Computed values

SnSSe, atomically thin sheet, +2.4% uniaxial strain along a shortest lattice vector, other dimensions held
functional: HSE06@PBE
calculated direct band gap: 2.147 eV

zinc-blende ZnSe (F-43m), +1% biaxial strain in the (111) plane
functional: DFT-PBE
calculated direct band gap: 1.036 eV
measured: ZnSe (F-43m): band gap 2.7 eV (p-type)

monoclinic SnGe3Si2N8 (Pm, #6), +0.5% biaxial strain in the (001) plane
functional: DFT (LDA)
calculated direct band gap: 2.442 eV

Ca2ZnN2 (I4/mmm)
functional: HSE06@PBE
calculated direct band gap: 2.026 eV
measured: smallest direct gap 1.9 eV (crystalline Ca2ZnN2, powder)

zincblende aluminum arsenide (F-43m, #216), +4.5% shear strain between [001] and [110]
functional: GW (G0W0 from PBE)
calculated direct band gap: 2.234 eV
measured: unstrained AlAs (F-43m): smallest direct gap 3.13 eV

hexagonal InSc3N4 (P-6m2, #187), +2.25% shear strain between [11-20] and [0001]
functional: HSE06+D3(BJ)-ATM
calculated direct band gap: 2.174 eV

trigonal ScInN2 (P3m1, #156), on the lattice of ScGaN2
functional: AM05
calculated direct band gap: 2.019 eV

orthorhombic scandium tantalate (ScTaO4) (Cmc21, #36), +3% uniaxial strain along [010]
functional: revPBE
calculated direct band gap: 3.386 eV

3C-SiC (F-43m)
functional: WC
calculated direct band gap: 4.483 eV
measured: smallest direct gap 6.0 eV (cubic, 300 K)

orthorhombic PbGeSSe (Pmc21, #26)
functional: PW91
calculated direct band gap: 0.932 eV

LiNa5S6 (Amm2)
functional: LAK
calculated direct band gap: 2.371 eV

Li4AlTaO6 (Amm2), -3% biaxial strain in the (100) plane
functional: DFT (LDA)
calculated direct band gap: 3.374 eV

orthorhombic ScAl3N4 (Pmm2, #25), on the lattice of GaAl3N4
functional: GW (G0W0 from PBEsol)
calculated direct band gap: 4.292 eV

high quartz (silica)
functional: HSE06@PBE
calculated direct band gap: 7.573 eV
measured: SiO2 (P42/mnm): optical gap 8.75 eV (single crystal, 290 K, optical absorption threshold)

monoclinic CdZn3Se2Te2 (Pm, #6)
functional: HSE06@PBE
calculated direct band gap: 1.461 eV

orthorhombic Zn3S2Se (Imm2, #44), -2% biaxial strain in the (010) plane
functional: revPBE
calculated direct band gap: 1.821 eV